DFT results

* KSrCO3F [P-6m2]: GW (G0W0 from PBE) calculated band gap 6.75 eV; vs experimental value: optical gap 6.36 eV (single crystal, UV transmission cut-off wavelength)
* BaPbW₂O₈ [I4̄m2, No. 119]: r²SCAN min. optical phonon freq. at Γ (imag. as negative) 18.58 1/cm
* AlWN₃ [Ama2, No. 40]: PBEsol calculated minimum direct band gap 1.900 eV
* MgAgIn [F4̄3m, No. 216]: optPBE-vdW (remark: without LO-TO splitting) maximum zone-center phonon frequency (no LO-TO splitting) 179 1/cm
* ZrP₂O₆F₂ [P3̄m1, No. 164]: B3LYP calculated minimum direct band gap 6.319 eV
* NiPtCu8 [P4/m]: EAM (force field) GH 60.47 GPa, Hill-averaged Young's modulus 158.6 GPa, maximum zone-centre vibrational frequency of the computational cell 287.5 1/cm, energy of mixing ΔE_mix (reference states: PtCu₄ and NiCu₄, both in space group I4/m) 7.807 meV per atom, VRH Poisson's ratio 0.311, polycrystalline longitudinal sound velocity 4.497 km/s
* LiVSe₃ [Cm, No. 8]: r²SCAN (remark: doubtful) mean electronic dielectric constant ε∞ 6.995, long-wavelength index of refraction (isotropic average) 2.645
* Cu₅In [C2/m, No. 12]: HSE06 heat of formation -0.02 eV per atom
* Mg2PbGeP2As2 [C2]: MS2 (remark: doubtful: it includes the strain energy of another functional's geometry) heat of formation -0.25 eV per atom
* BaSr₃Zn₂ [P4mm, No. 99], -1% axial strain in the [001] direction: r²SCAN average Poisson strain 0.170 %
* NbTa₂Mo [F4̄3m, No. 216]: HSE06 heat of formation -0.05 eV per atom
* Ga₂Al₃O₈ [C2/m, No. 12]: r²SCAN cell length a 9.728 angstrom, b-axis lattice constant 5.711 angstrom, c-axis length 4.896 angstrom, density ρ 4.580 g/cm^3, mean nearest-neighbour (NN) spacing 1.855 angstrom, conventional unit cell angle β 111.7 °
* MoPt2Al [P4/mmm]: SCAN+rVV10 average volume per atom 14.2 Å³/atom
* Cd₂HgMgS₄ [Pmm2, No. 25]: HISS min. optical phonon freq. at Γ (imag. as negative) 37.14 1/cm
* SnSi3 [P3m1]: PBEsol average DOS within approximately ±0.4 eV of the Fermi level 0.125 states/eV per atom
* In₂AlPSb₂ [I4̄m2, No. 119]: PBEsol heat of formation -0.10 eV per atom